First-principles data

According to SevenNet-l3i5 (machine-learned potential), In3 O6 Sc1 (P-6m2, #187) has a lowest optical phonon at the zone centre (negative if imaginary) of 65.45 cm⁻¹. According to DFT-HSE06, BaPdGa (P-6m2) has a formation energy of -0.66 eV/atom. According to PBEsol+SOC, Cu2 Mg1 Sc1 (P4/mmm, #123) has a density of states within about 0.2 eV of the Fermi level of 0.569 states/eV per atom. According to DFT-r2SCAN, YNi4Al (Cmmm) has a density of 7.021 g/cm³, a mean distance to the nearest neighbour of 2.495 Å, a lattice constant a of 4.974 Å, a lattice constant b of 8.381 Å, a lattice constant c of 3.979 Å and a mean distance from the Al site to its 8 nearest neighbours of 2.439 Å. According to SCAN, Ca1 O2 (Immm, #71) has a volume of 12.7 Å³/atom. According to DFT-PBEsol, t-ZrO2 (uniaxially strained by -2% along [001]) has an energy relative to the unstrained cell of 4.367 meV/atom and a uniaxial stress, positive in tension of -6.509 GPa. According to vdW-DF-cx, Nb2 S1 Se1 Ti2 (Imma, #74) has a density of states within about 0.4 eV of the Fermi level of 0.654 states/eV per atom. According to optB88-vdW, NiSi2 (Fm-3m) (+2.25% shear strain between [110] and [001]) has a density of states within about 0.2 eV of the Fermi level of 0.307 states/eV per atom, a mean Fermi velocity of 6.967 10⁵ m/s, an energy relative to the unstrained cell of 1.039 meV/atom and a shear stress of 1.210 GPa. At the N12-SX level, Al1 As2 Ga3 P2 (P3m1, #156) shows a computed band gap of 1.94 eV. According to PET-OMat-S+D3(BJ) (machine-learned potential), Hf2ZrS2Se4 (C2/m) (-3% biaxial strain in the (001) plane, other dimensions held) has a lowest optical phonon at the zone centre (negative if imaginary) of 61.79 cm⁻¹. According to DFT-PBEsol, Cd2 Hg2 S5 Zn1 (I-4m2, #119) has a lowest optical phonon at the zone centre (negative if imaginary) of 27.08 cm⁻¹. According to optB88-vdW, Hf3Sn (Pm-3n) has a density of states within about 0.4 eV of the Fermi level of 1.131 states/eV per atom. At the DFT-r2SCAN level, B20 RuGe (P213) shows a lowest optical phonon at the zone centre (negative if imaginary) of 120.8 cm⁻¹. According to DFT-r2SCAN, Ba1 Rb2 Te4 Th1 (P2/m, #10) has a hole mass (harmonic mean over directions) of 0.616 m_e. According to DFT-r2SCAN, O3 Sc2 (Immm, #71) has a computed band gap of 3.85 eV. As measured, O3 Sc2 (Ia-3) has a band gap of 6.0 eV (approximate). According to PBEsol+DMFT, Al1 Ga1 Ni2 (P4/mmm, #123) has a largest lasting moment of a d shell in the paramagnet of 0.045 μB, a largest instantaneous moment of a d shell of 0.941 μB and a mass enhancement of the quasiparticles of 1.177. At the DFT-PBEsol level, Fe3 Ir3 Nb2 Ni3 V1 (P-1, #2) (remark: doubtful) shows a density of states within about 0.4 eV of the Fermi level of 0.681 states/eV per atom, a spin polarisation near the Fermi level of -32.04 %, a shear modulus (Hill average) of 133.3 GPa, a Young's modulus (Hill average) of 340.5 GPa, a highest zone-centre vibration of the computed cell of 268.1 cm⁻¹ and a largest spin moment on one atom of 1.988 μB. According to DFT-PBEsol, Ge1 Pd5 (C2/m, #12) has a density of states within about 0.2 eV of the Fermi level of 0.615 states/eV per atom. At the DFT-PBEsol level, alpha-Ga2O3 (R-3c, #167) (uniaxially strained by +1.5% along [1-100]) shows a volume of 9.8 Å³/atom. As measured, unstrained Ga2O3 (C2/m) has a volume of 10.44 Å³/atom (273 K, diffraction). At the r2SCAN+rVV10 level, NbRu2Ni (P4/mmm) shows a density of states within about 0.2 eV of the Fermi level of 0.791 states/eV per atom and a mean Fermi velocity of 4.455 10⁵ m/s. According to Stillinger-Weber (force field), Hg3 S2 Se2 Zn1 (C2, #5) has a shear modulus (Hill average) of 23.82 GPa, a Young's modulus (Hill average) of 63.62 GPa, a highest zone-centre vibration of the computed cell of 409.2 cm⁻¹, an energy of mixing from Hg2SSe and Zn2SSe in the I-42d structure of 7.179 meV/atom, a Poisson's ratio (Hill average) of 0.335 and a longitudinal speed of sound in a polycrystal of 3.623 km/s. According to DFT-PBEsol, Cl1 Lu1 O4 Sb2 (P4/mmm, #123) (+1.6% isotropic strain within the (100) plane) has a lowest optical phonon at the zone centre (negative if imaginary) of 67.09 cm⁻¹, a mean electronic relative permittivity of 6.169 and a long-wavelength refractive index (mean over directions) of 2.484. At the DFT-PBEsol level, inverse Heusler Mn2NiGa (F-43m) (remark: doubtful) shows a volume of 11.7 Å³/atom. According to DFT-PBEsol, Ag1 Be1 Cu1 Ge1 Se4 (I-4, #82) has a bulk modulus of 67 GPa. At the DFT-HSE06 level, Ag2 Ni1 Pd5 (P2/m, #10) shows a lowest optical phonon at the zone centre (negative if imaginary) of 56.28 cm⁻¹. At the DSH level, ScGaAl2N4 (Pm) (at 4 GPa) shows a computed band gap of 4.92 eV. At the DFT-HSE06 level, In2 O8 Sn1 Te1 (Cmmm, #65) (remark: without LO-TO splitting) shows a highest zone-center phonon of 777 cm-1. According to r2SCAN-L, Hf1 Se2 Te2 Zr1 (P-3m1, #164) (remark: doubtful: it includes the strain energy of another functional's geometry) has a formation energy of -1.21 eV/atom. According to PBEsol+D3(BJ), Bi1 In1 Sn1 (F-43m, #216) has a lowest optical phonon at the zone centre (negative if imaginary) of 73.55 cm⁻¹. At the TM level, Al2 Cu1 Rh1 (P63mc, #186) shows a density of states within about 0.2 eV of the Fermi level of 0.386 states/eV per atom. At the TM level, Ag3 F1 O4 S1 (P-43m, #215) (uniaxially strained by -3% along [110]) shows a volume of 13.6 Å³/atom. According to DFT-r2SCAN, I6 In1 Na3 (R-3, #148) has a mean electronic relative permittivity of 3.857 and a long-wavelength refractive index (mean over directions) of 1.964.